Calculations on InSbS3 (space group C2/m) (-1% biaxial strain in the (100) plane) with r2SCAN+D3(BJ) yield a unit-cell parameter a of 19.09 Å, a unit-cell edge length b of 3.944 Å, a c lattice constant of 6.399 Å, a theoretical density of 4.598 g/cm3, a ⟨d_NN⟩ of 2.523 Å and a distance from indium to the closest atom in its first coordination shell of 2.530 Å.
Calculations on V2Fe (space group No. 164) (under 7.5 GPa pressure) with r²SCAN yield a unit-cell parameter a of 4.033 Å, a c lattice constant of 4.927 Å, a theoretical density of 7.548 g/cm3, a ⟨d_NN⟩ of 2.444 Å, a distance from iron to the closest atom in its first coordination shell of 2.435 Å and a longest center-to-vertex distance in the Fe coordination polyhedron of 2.492 Å.
With HSE, we obtain for MgCdTeS (space group No. 6) a unit-cell parameter a of 7.430 Å, a unit-cell edge length b of 4.463 Å, a c lattice constant of 7.593 Å, a theoretical density of 4.141 g/cm3, a ⟨d_NN⟩ of 2.575 Å and a conventional-cell β of 109.3 °.
With r²SCAN, we obtain for Mg3Zn2O5 (space group No. 71) a unit-cell parameter a of 2.995 Å, a unit-cell edge length b of 4.225 Å, a c lattice constant of 14.95 Å, a theoretical density of 4.980 g/cm3, a ⟨d_NN⟩ of 2.098 Å and a distance from zinc to the closest atom in its first coordination shell of 2.113 Å.
With r²SCAN, we obtain for Cu2CdSnS2Se2 (space group No. 5) a unit-cell parameter a of 12.51 Å, a unit-cell edge length b of 5.706 Å, a c lattice constant of 5.722 Å, a theoretical density of 5.282 g/cm3, a ⟨d_NN⟩ of 2.381 Å and a conventional-cell β of 116.7 °.
With r²SCAN, we obtain for tantalum monoxide (space group No. 129) (uniaxial [001] strain of -1.2%) a unit-cell parameter a of 2.858 Å, a c lattice constant of 5.567 Å, a theoretical density of 14.38 g/cm3, a ⟨d_NN⟩ of 2.190 Å, a distance from tantalum to the closest atom in its first coordination shell of 2.190 Å and a longest center-to-vertex distance in the Ta coordination polyhedron of 2.359 Å.
With r²SCAN, we obtain for hcp nickel (space group No. 194) a unit-cell parameter a of 2.448 Å, a c lattice constant of 4.066 Å, a theoretical density of 9.236 g/cm3 and a ⟨d_NN⟩ of 2.448 Å. As measured, it has a = 2.5, c = 4.09 Å (hexagonal, condensed from nickel vapour). As measured, Ni (fcc, Fm-3m) has a density of 8.8 g/cm³ (293 K).
Calculations on β-gold monoselenide with r2SCAN+D3(BJ) yield a unit-cell parameter a of 8.357 Å, a unit-cell edge length b of 3.684 Å, a c lattice constant of 6.356 Å, a theoretical density of 9.732 g/cm3, a ⟨d_NN⟩ of 2.446 Å and a conventional-cell β of 105.8 °. Experiment gives AuSe (C2/m) a = 8.363 Å (powder X-ray diffraction, on the paper's own axes).
With r²SCAN, we obtain for YZr3 (space group P63/mmc) a unit-cell parameter a of 6.698 Å, a c lattice constant of 5.225 Å, a theoretical density of 5.932 g/cm3 and a ⟨d_NN⟩ of 3.230 Å.
With r²SCAN, we obtain for cobalt digermanide (space group No. 140) a unit-cell parameter a of 5.708 Å, a c lattice constant of 5.035 Å, a theoretical density of 8.268 g/cm3, a ⟨d_NN⟩ of 2.488 Å and a shortest interatomic distance involving Co of 2.488 Å. Experimentally, CoGe2 (face-centered orthorhombic) has a density of 7.5 g/cm³.
With r²SCAN, we obtain for sodium lutetium sulfide (space group No. 166) a unit-cell parameter a of 3.885 Å, a c lattice constant of 19.82 Å, a theoretical density of 5.038 g/cm3, a ⟨d_NN⟩ of 2.739 Å, a distance from sulfur to the closest atom in its first coordination shell of 2.689 Å and a longest center-to-vertex distance in the S coordination polyhedron of 2.889 Å. Experimentally, NaLuS2 (R-3m) has a = 3.891 Å (X-ray diffraction).
With r²SCAN, we obtain for lithium gallate (space group No. 122) a unit-cell parameter a of 4.450 Å, a c lattice constant of 8.656 Å, a theoretical density of 4.211 g/cm3 and a ⟨d_NN⟩ of 1.881 Å. In experiments on LiGaO2 (orthorhombic, class 2mm, Pna21), the density is 4.19 g/cm³.
With r2SCAN+D3(BJ), we obtain for TaPt2SeS4Te (space group No. 8) (remark: doubtful: two programs disagree under rVV10) a unit-cell parameter a of 13.20 Å.
With r²SCAN, we obtain for Ca3BAsO3 (space group No. 194) a unit-cell parameter a of 5.083 Å, a c lattice constant of 12.13 Å, a theoretical density of 3.108 g/cm3 and a ⟨d_NN⟩ of 1.970 Å.
Calculations on Pb2SnS3 (space group No. 59) with GGA-PBEsol yield a unit-cell parameter a of 4.138 Å, a unit-cell edge length b of 12.42 Å, a c lattice constant of 5.854 Å, a theoretical density of 6.948 g/cm3, a ⟨d_NN⟩ of 2.870 Å and a mean interatomic distance between lead and its 6 nearest neighbouring atoms of 2.942 Å.
With HSE, we obtain for GaAl3P3Sb (space group Cm) (at 1 GPa) a unit-cell parameter a of 14.74 Å, a unit-cell edge length b of 3.967 Å, a c lattice constant of 6.863 Å, a theoretical density of 3.414 g/cm3, a ⟨d_NN⟩ of 2.398 Å and a distance from gallium to the closest atom in its first coordination shell of 2.419 Å.